With r2SCAN, we obtain for the (110) Pd₂ZnSi surface (space group Fm3̄m, no. 225) a work function of 4.87 eV.
Calculations on the (131) surface of BiIn2O3F3 (space group P21/c) with r2SCAN+rVV10 yield an ionization potential of 7.08 eV.
Calculations on AgCrSe2 (space group R3m) with r2SCANh yield a volume of 21.2 Å³/atom. As measured, it has a volume of 20.66 Å³/atom (4 K, diffraction).
With r2SCAN, we obtain for TiAgGe₂ (space group P1̄, no. 2) a shear modulus of 38 GPa and a Young's modulus of 101 GPa.
With r2SCAN, we obtain for Ba₇B₃₀ (space group P4/mmm, no. 123) a formation energy of -0.44 eV/atom.
Calculations on InAlN₂ (space group Pna2₁, no. 33) with HSEsol yield a magnetic moment of 0.00 μB/atom.
Calculations on the (112) Ca₉Ru₂O₉ surface (space group I4/mmm, no. 139) with r2SCAN yield a surface energy of 0.87 J/m2.
Calculations on the (110) LiMg₂CdAlS₅ surface (space group Cc, no. 9) with r2SCAN+rVV10 yield a surface energy of 0.61 J/m2.
Calculations on Ta4VW2Sn2 (space group I4/mmm) with r2SCAN yield a formation energy of 0.12 eV/atom.
Calculations on PuO₂(SO₄) (space group C2/c, no. 15) with r2SCAN+rVV10 yield a density of 5.10 g/cm³, an energy above competing phases of -47 meV/atom and a cohesive energy of 5.10 eV/atom.
With r2SCAN, we obtain for the (0001) surface of α-Al2O3 (space group R-3c) an ionization potential of 6.63 eV.
Calculations on M-type GdTaO4 (space group C2/c) with r2SCAN yield a lowest optical vibration at Γ of 106 cm⁻¹.
With HSE06+D3, we obtain for α-PbO (space group P4/nmm) a formation energy of -1.05 eV/atom. In experiments on it, the formation enthalpy is -219.4 kJ/mol (298 K, Kubaschewski thermochemical tables).
Calculations on HfCo₂B₂ (space group I4/mmm, no. 139) (compare: mixture) with PBEsol yield a volume in PBEsol of 9.89 Å³ per atom and a formation energy in PBEsol of -0.753 eV per atom.
Calculations on CuInSiS₄ (space group I4̄, no. 82) with r2SCAN yield a formation energy of -0.70 eV/atom.
Calculations on ScRu2B2 (space group Fddd) with r2SCAN yield a density of 6.66 g/cm³, an energy above competing phases of 177 meV/atom, a cohesive energy of 6.32 eV/atom and a states at Fermi level of 0.23 per eV per atom.
Calculations on GaSCl (space group P3m1, no. 156) with r2SCAN+rVV10 yield a shear modulus of 16 GPa and a Young's modulus of 41 GPa.
With HSE06, we obtain for Cd₂ZrSiN₄ (space group Pc, no. 7) a theoretical least direct gap of 3.01 eV.
With r2SCAN, we obtain for HfSnO₄ (space group P2/m, no. 10) a shear modulus of 103 GPa and a Young's modulus of 267 GPa.
Calculations on the (100) surface of Nb4Fe5Ni2Si (space group C2/m) with r2SCAN yield a surface energy of 2.69 J/m2.
Calculations on BaLa₉As₈SeS (space group Pmmm, no. 47) with r2SCAN+rVV10 yield a formation energy of -1.95 eV/atom.
Calculations on Ti₄Fe₇Si (space group P3̄m1, no. 164) with r2SCAN yield a density of 6.42 g/cm³, an energy above competing phases of 18 meV/atom, a cohesive energy of 5.00 eV/atom and a states at Fermi level of 0.56 per eV per atom.
Calculations on Pd₂PtSe (space group Cmcm, no. 63) with r2SCAN yield a magnetic moment of 0.00 μB/atom.
With r2SCAN+rVV10, we obtain for MgHf₃O (space group Pm3̄m, no. 221) a density of 10.91 g/cm³, an energy above competing phases of 256 meV/atom, a cohesive energy of 5.91 eV/atom and a states at Fermi level of 0.34 per eV per atom.
With r2SCAN, we obtain for the (201) Zr₄C₂O surface (space group C2/m, no. 12) a surface energy of 1.82 J/m2.
Calculations on Ca₅GdF₁₂ (space group R32, no. 155) with r2SCAN yield a volume of 13.4 Å³/atom.
Calculations on Hf₃Ge₄SbTe (space group Cmcm, no. 63) with r2SCAN yield a shear modulus of 66 GPa and a Young's modulus of 163 GPa.
With r2SCAN+rVV10, we obtain for Rb₄AsCl₃ (space group P2₁, no. 4) a magnetic moment of 0.00 μB/atom.
With r2SCAN+rVV10, we obtain for Ru₂Ir₃Pt₂B₅ (space group P3m1, no. 156) a density of 15.06 g/cm³, an energy above competing phases of 89 meV/atom, a cohesive energy of 6.88 eV/atom and a states at Fermi level of 0.47 per eV per atom.
With r2SCAN+rVV10, we obtain for Na₂AgAs (space group Cmcm, no. 63) a bulk modulus of 34 GPa.
With RPBE, we obtain for the (010) surface of LiPr2Ni2 (space group Cmmm) an adsorption energy of N by RPBE of -0.72 eV.
Calculations on Zn₂GeTe₄ (space group I4̄, no. 82) with r2SCANh yield a formation energy of -0.37 eV/atom.